First-principles data

WHf₃O₈ (No. 21); MACE-MPA-0 (machine-learned potential); average volume per atom: 14.2 Å^3/atom
ordered Ge₀.₂₅Si₀.₇₅C (No. 156); rev-vdW-DF2; average volume per atom: 11.2 Å^3/atom
ZrSn2S3Se3 (Cm); rev-vdW-DF2; average volume per atom: 24.8 Å^3/atom
PbSnO₂ (No. 99); rev-vdW-DF2; average volume per atom: 19.0 Å^3/atom
ScHgGaO₄ (No. 160); SevenNet-0 (machine-learned potential); average volume per atom: 13.0 Å^3/atom
ilmenite-type CaSnO₃; SevenNet-0 (machine-learned potential); average volume per atom: 13.9 Å^3/atom [expt.: volume = 13.29 Å³/atom (diffraction)]
ZrSiO₄ (No. 3); DFT (PBEsol); average volume per atom: 16.8 Å^3/atom [expt.: ZrSiO4 (I41/amd): volume = 10.99 Å³/atom (diffraction)]
WMo₂S₂Se₄ (No. 8); PBE+D3(BJ); average volume per atom: 18.9 Å^3/atom
ordered In₀.₂₅Ga₀.₂₅Al₀.₅Sb (No. 160); PET-MAD-S 1.6 (machine-learned potential); average volume per atom: 30.7 Å^3/atom
KTaO3 (Amm2); PET-MAD-S 1.6 (machine-learned potential); average volume per atom: 12.8 Å^3/atom [expt.: KTaO3 (Pm-3m): volume = 12.69 Å³/atom (298 K, diffraction)]
ordered Al₀.₅Ga₀.₅As (No. 123); RPBE; average volume per atom: 19.6 Å^3/atom
BaCdSbF (No. 129); PET-MAD-S 1.6 (machine-learned potential); average volume per atom: 25.9 Å^3/atom [expt.: volume = 25.53 Å³/atom (200 K, diffraction)]
ordered Ba₀.₅Sr₀.₅TiO₃ (No. 44); MACE-MPA-0 (machine-learned potential); average volume per atom: 12.9 Å^3/atom
SrCd2P2 (P-3m1); SevenNet-l3i5+D3(BJ) (machine-learned potential); average volume per atom: 23.3 Å^3/atom
wurtzite CdS; PET-OMat-S+D3(BJ) (machine-learned potential); average volume per atom: 25.2 Å^3/atom [expt.: volume = 25.12 Å³/atom (diffraction)]
TaNbCo₃Ga (No. 187); DFT (PBE); average volume per atom: 13.3 Å^3/atom
LiGaS₂ (No. 160); MACE-MPA-0 (machine-learned potential); average volume per atom: 18.1 Å^3/atom [expt.: LiGaS2 (Pna21): volume = 19.90 Å³/atom (diffraction)]
ordered PbTe₀.₅Se₀.₅ (No. 123); PET-OMat-S (machine-learned potential); average volume per atom: 32.9 Å^3/atom
Si₄Ge₃C (No. 215); optB88-vdW; average volume per atom: 18.6 Å^3/atom
SnGe₂Si₉ (No. 8); PET-OMAD-S (machine-learned potential); average volume per atom: 21.4 Å^3/atom
Al₂PbGeI₂ (No. 156); PBE+D3; average volume per atom: 29.2 Å^3/atom
K₂TlIn (No. 216); DFT (PBEsol); average volume per atom: 31.7 Å^3/atom
alpha-quartz SiO2 (P3221); PBE+D3(BJ); average volume per atom: 12.3 Å^3/atom [expt.: volume = 12.56 Å³/atom (298 K, diffraction)]
Ba₂SbTaO₆ (No. 123); DFT (PBEsol); average volume per atom: 14.9 Å^3/atom
L10 PdPt (P4/mmm); DFT (PBEsol); average volume per atom: 14.7 Å^3/atom
VC (P-6m2); DFT (PBEsol); average volume per atom: 9.0 Å^3/atom [expt.: VC (Fm-3m): volume = 9.14 Å³/atom (diffraction)]
MnFe₃ (No. 187); MEAM (force field); average volume per atom: 11.9 Å^3/atom
CsK3Cl4 (Im-3m); DFT (PBE); average volume per atom: 31.0 Å^3/atom
ordered Sb₀.₅PAs₀.₅Ga (No. 44); DFT (PBE); average volume per atom: 23.8 Å^3/atom
rutile VO₂ (No. 136); SevenNet-l3i5 (machine-learned potential) (remark: doubtful: it relaxed to a cell whose proportions differ from the given one's by over 8%); average volume per atom: 10.3 Å^3/atom [expt.: volume = 9.77 Å³/atom (diffraction)]
InPbTe2 (R-3m); DFT (PBE); average volume per atom: 33.2 Å^3/atom
ordered CdS₀.₅Se₀.₅ (No. 115); DFT (PBEsol); average volume per atom: 26.5 Å^3/atom